[HSE06] ZnGaPS [#160]: computed minimum direct band gap = 2.77 eV, theoretical density = 4.06 g cm⁻³, E_hull (compound itself excluded from the hull) = 28 meV/atom
[r2SCAN+U] Y2Mo4O15 [#2], no spin: volume per atom = 14.9 Å3/atom; vs measured: Y2Mo4O15 (P21/c): volume 15.79 Å³/atom (293 K, diffraction)
[r²SCAN] Mg2GaPN4 [#31]: κL along a at 300 K (BTE, r2SCAN) = 46.84 W/m-K, lattice thermal cond. κ_latt ∥ b (T = 300 K, r2SCAN, Boltzmann eq.) = 33.10 W/m-K, r2SCAN BTE lattice thermal conductivity along c at 300 K = 50.43 W/m-K, phonon mean free path at which the normalized cumulative κL reaches 0.5 (BTE with r2SCAN, T = 300 K) = 218.6 nm, lattice contribution to the thermal conductivity at 300 K (directional average, single isotope per element, r2SCAN + BTE) = 44.89 W/m-K, four-phonon contribution to the total scattering rate of heat-carrying phonons at 300 K (BTE, r2SCAN) = 1.9 %
[r²SCAN] In6IrO12 [#148]: phonon mean free path at which the normalized cumulative κL reaches 0.5 (BTE with r2SCAN, T = 300 K) = 51.1 nm, four-phonon contribution to the total scattering rate of heat-carrying phonons at 300 K (BTE, r2SCAN) = 22.5 %
[r2SCAN+rVV10] Al4SiC4 [Pnma], temperature: 300: κL along the highest-κ direction at 300 K (r2SCAN, BTE) = 20.19 W/m-K, lattice contribution to the thermal conductivity at 300 K (directional average, single isotope per element, r2SCAN + BTE) = 19.38 W/m-K, four-phonon contribution to the total scattering rate of heat-carrying phonons at 300 K (BTE, r2SCAN) = 4.9 %, phonon mean free path at which the normalized cumulative κL reaches 0.5 (BTE with r2SCAN, T = 300 K) = 66.5 nm, κL along a at 300 K (BTE, r2SCAN) = 18.96 W/m-K, lattice thermal cond. κ_latt ∥ b (T = 300 K, r2SCAN, Boltzmann eq.) = 20.19 W/m-K
[r2SCAN+rVV10] L10 MnGa [#123]: width of the photon-energy interval showing hyperbolic behaviour = 0.00 eV, chroma = 2, L* = 74, a* = 2, CIE b* = 0.0, smallest principal value of ħω_p = 3.21 eV
[r²SCAN] La3NS3 [Pnma]: κL along the highest-κ direction at 300 K (r2SCAN, BTE) = 3.60 W/m-K
[r²SCAN] Hf2ZrAlN [#63]: elastic shear modulus = 105 GPa, elastic modulus = 258 GPa
[strained cells' levels (r2SCAN, without spin-orbit coupling)] Zn2PI [#122]: hole deformation potential Ξh = 2.1 eV
[Boltzmann equation in r2SCAN] ZnGeAsP [I212121]: off-diagonal fraction κOD/κL at 300 K (BTE, r2SCAN) = 0.43 %, lattice thermal conductivity anisotropy ratio κ_max/κ_min at 300 K (BTE, r2SCAN) = 1.05, κ_lat along the lowest-conductivity axis (T = 300 K, BTE, r²SCAN) = 22.04 W/m-K, mean ratio of phonon line width to phonon frequency at 300 K (DFT-BTE, r2SCAN) = 0.74 %, κl,avg (300 K, phonon BTE, r2SCAN) = 22.50 W/m-K
[the Boltzmann equation for a metal (on r2SCAN's electron-phonon coupling, with PBEsol's spin-orbit correction)] HfTi2N [#65]: electronic mean free path ℓ at T = 300 K from r²SCAN, with any spin–orbit coupling correction included = 8.8 nm, resistivity due to phonon scattering at 300 K, calculated with the r2SCAN functional and any correction for spin-orbit interaction = 21.97 uOhm cm, r2SCAN square-wire resistivity ρ (w = 8 nm, T = 300 K, any SOC correction included) = 35.1 uOhm cm, electron momentum relaxation time at 300 K (Drude model) = 17.7 fs, ratio of worst-direction to best-direction resistivity in r2SCAN, after any SOC correction = 1.70, r2SCAN electron-phonon resistivity at 300 K in the lowest-resistivity direction, including any SOC correction = 18.42 uOhm cm
[r2SCAN+rVV10] MgIn2Se2S2 [#166], (0001) surface: E_vac − E_VBM = 6.01 eV
[r²SCAN] ScGaN2 [#33]: magnetic moment = 0.00 Bohr magnetons per atom
[r²SCAN] BiReO4 [Cmcm]: theoretical density = 9.57 g cm⁻³, E_hull (compound itself excluded from the hull) = 3 meV/atom, cohesive energy per atom = 5.11 eV per atom, electronic DOS g(EF) = 0.17 per eV per atom
[r2SCAN, with independent particles] Gd2ReC2 [#62]: optical constant k of the film at 365 nm = 1.98, n (film, λ = 365 nm) = 2.65
[r²SCAN] NaCl-type ZrB: ΔHf = -0.44 eV per atom
[r²SCAN] Sc2Zr2Co2In5 [#55]: ΔHf = -0.37 eV per atom
[r²SCAN] PbSb2O6-type CaSb2O6 [#162], (0001) surface: E_vac − E_VBM = 5.69 eV
[Boltzmann equation in r2SCAN+rVV10, with Al's mass set to 171.7] AlSe [#160], temperature: 300, grain: 20, mass of: Al, mass: 171.7: κl,avg (T = 300 K, grain size 20 nm, BTE/r2SCAN, mass of one species altered) = 2.72 W/m-K
[DD-r2SCANH with spin-orbit coupling] CdIn3AsTe4 [#1]: excess of the smallest direct bandgap over the fundamental bandgap at the DD-r2SCANH level = 0.00 eV
[r²SCAN] In7Te10 [#155]: computed bandgap energy = 1.36 eV
[HSE06] YCoO3 [Pnma]: computed bandgap energy = 3.17 eV
[r2SCAN+rVV10] InAlS2 [#156], (11-20) surface: surface energy per unit area = 0.38 J/m2
[strained cells' levels (r2SCAN, without spin-orbit coupling)] Lu2UO6 [#150], temperature: 900, bands: hse06, carriers: electrons, doping: 19: deformation potential constant E1 for electrons = 0.7 eV